Task: estimate the MACE-MPA-0 (machine-learned potential) result for a Cd3SSeTe(1 0 0) slab (space group No. 44) (4.4 Å thick layer).
Answer: specific surface energy 0.19 J/m²

Q: What does rSCAN give for the (100) surface of InAl2PAs2 (space group Imm2) (8.2 Å film)?
A: The calculated electronic band gap is 1.52 eV.

Task: estimate the PBEsol result for a (11-20)-oriented surface of PtCoO<sub>2</sub> (space group R-3m) (film thickness 5.6 Å).
Answer: nearest-neighbor distance averaged over all atoms 1.875 Å, vertical distance between the film's topmost and bottommost nuclei 4.192 Å and shortest interatomic distance d<sub>min</sub> 1.836 Å

Task: estimate the HSE06@PBE result for a (10-11)-oriented surface of corundum-type Ga<sub>2</sub>O<sub>3</sub> (film thickness 8.3 Å).
Answer: calculated electronic band gap 3.67 eV
Experimentally, bulk Ga2O3 (α, corundum, R-3c) has a band gap of 5.1 eV.

Task: estimate the LDA result for a neutral aluminum antisite on the indium site (Al<sub>In</sub>) in In<sub>2</sub>AlN<sub>3</sub> (space group Imm2) (relative to the pure elements, supercell of 30 atoms) (remark: doubtful: it includes the strain energy of another functional's geometry).
Answer: E<sub>form</sub> -2.68 eV

Q: What does r2SCAN+rVV10 give for CaFe<sub>2</sub>Si<sub>4</sub>O<sub>12</sub> (space group C2) (remark: not the ground state)?
A: The max. atomic spin moment m<sub>s</sub> is 3.985 μB.

Q: What does PBE+D3(BJ) give for a sheet of WMoSe4 (space group C2/m) (1 layer)?
A: The electron affinity (EA) is 3.67 eV.

Task: estimate the HSEsol result for NaCl.
Answer: calculated E<sub>g</sub>^dir 6.399 eV
In experiments on NaCl (Fm-3m), the band gap is 9.0 eV.

Task: estimate the WC result for K<sub>2</sub>NaSb (space group P6<sub>3</sub>mc) (remark: doubtful: it includes the strain energy of another functional's geometry).
Answer: enthalpy of mixing ΔH<sub>mix</sub> from the P63/mmc end members Na<sub>3</sub>Sb and K<sub>3</sub>Sb 35.12 meV atom⁻¹

Q: What does PET-OMat-S (machine-learned potential) give for niobium incorporated on the titanium sublattice (Nb<sub>Ti</sub>) (site 1 of 2) in ordered Zr<sub>0.25</sub>Ti<sub>0.75</sub>O<sub>2</sub> (space group C222) (site fraction 1/9)?
A: The substitution energy E<sub>sub</sub> is 1.45 eV.

Q: What does r2SCAN give for a (111)-oriented surface of C (space group Fd-3m) (12.3 Å thick hydrogen-passivated film) (remark: doubtful: it includes the strain energy of another functional's geometry)?
A: The γ (relative to bulk and molecular H<sub>2</sub>) is -0.948 J/m².

Task: estimate the optB88-vdW result for Ti<sub>2</sub>W<sub>2</sub>Cu (space group Cm).
Answer: density of states within about 0.4 eV of the Fermi energy 0.990 states/eV per atom

Task: estimate the PBE result for Ga<sub>2</sub>B<sub>2</sub>Sb<sub>3</sub>P (space group Fmm2).
Answer: cell volume per atom 21.5 Å3/atom

Task: estimate the HSE06@PBE result for a (11-20)-oriented surface of ordered Ga<sub>0.5</sub>Al<sub>0.5</sub>As (space group P3m1) (film thickness 16.0 Å).
Answer: electron affinity (EA) 3.69 eV

Task: estimate the r2SCAN result for a (001)-oriented surface of rutile-type CaBr<sub>2</sub> (film thickness 4.4 Å).
Answer: VBM depth below vacuum 7.71 eV

Q: What does PBEsol give for In<sub>2</sub>GaAl<sub>2</sub>As<sub>5</sub> (space group R3m)?
A: The ΔH<sub>f</sub> is -0.29 eV/atom.

Task: estimate the PBEsol result for a (11-20) slab of CaAlSi (around 10 Å in thickness, indices relative to the ordered structure's axes).
Answer: work function Φ 4.12 eV

Task: estimate the LDA (VWN) result for TiPtSTe<sub>3</sub> (space group Pm) (remark: doubtful).
Answer: density of states within about 0.2 eV of the Fermi energy 0.216 states/eV per atom

Task: estimate the LDA result for the (110) surface of LiIrGa2 (space group Fm-3m) (6.4 Å film) (remark: doubtful: it includes the strain energy of another functional's geometry).
Answer: specific surface energy 1.41 J/m²

Q: What does HSE06 give for a (010)-oriented surface of MgMnS<sub>2</sub> (space group Cm) (film thickness 3.6 Å) (remark: not the ground state)?
A: The calculated electronic band gap is 2.30 eV.

Task: estimate the PET-OMAD-S (machine-learned potential) result for a neutral missing iridium atom (v<sub>Ir</sub>) in CuIr<sub>2</sub>S<sub>4</sub> (space group I4<sub>1</sub>/amd) (relative to the pure elements, supercell of 28 atoms).
Answer: E<sub>form</sub> 2.38 eV

Q: What does PBE+D3 give for neutral interstitial lithium (Li<sub>i</sub>) in ordered Ge<sub>0.5</sub>Si<sub>2.5</sub>N<sub>4</sub> (space group I-4) (relative to the pure elements, supercell of 28 atoms) (remark: doubtful: it includes the strain energy of another functional's geometry)?
A: The E<sub>form</sub> is 3.69 eV.

Task: estimate the PBEsol result for LiTlGe (space group P6<sub>3</sub>mc).
Answer: ΔH<sub>f</sub> -0.08 eV/atom

Q: What does r2SCAN give for a neutral missing aluminum atom (v<sub>Al</sub>) in ordered In<sub>0.6</sub>Al<sub>0.4</sub>P (space group Imm2) (relative to the pure elements, supercell of 30 atoms) (remark: doubtful: it includes the strain energy of another functional's geometry)?
A: The E<sub>form</sub> is 5.48 eV.